Computed values

Measurements on S (Fddd) find a volume of 25.76 Å³/atom (298 K, diffraction). With r²SCAN+D4, we obtain for sulphur (S) (I4/mmm) a volume per atom of 22 A^3/atom.
Calculations on Cr3NiP4 (Pm) with MS-B86bl yield a net magnetization of 0.3 μB per atom.
Calculations on AuPF6 (F-43m) with HSE06 (remark: doubtful: it includes the strain energy of another functional's geometry) yield a heat of formation of -2.1 eV/atom.
With PBEsol, we obtain for bismuth sodium titanate (NaBiTi2O6) (R3) (under biaxial strain of -1.2% in the (0001) plane) a volume per atom of 11 A^3/atom.
With HSE03, we obtain for Cu4Sc3 (I4/mmm) a density of states within about 0.2 eV of the Fermi energy of 0.434 states/eV per atom, a degree of spin polarisation around EF of 22.26 % and a maximum atom-resolved spin moment of 0.327 μ_B.
With LDA, we obtain for NiSSe (P213) a heat of formation of -0.4 eV/atom.
Calculations on Co3Fe2Ni2 (R3m) with PBEsol yield a crystal density of 9.094 g/cm³, a ⟨dNN⟩ of 2.452 angstrom, an a-axis lattice constant of 2.463 angstrom, a lattice constant c of 42.32 angstrom and a mean distance between the nickel site and the 12 closest atoms of 2.465 angstrom.
Calculations on CrCu2K2Te4 (C2/m) with HSE06 yield a net magnetization of 0.3 μB per atom.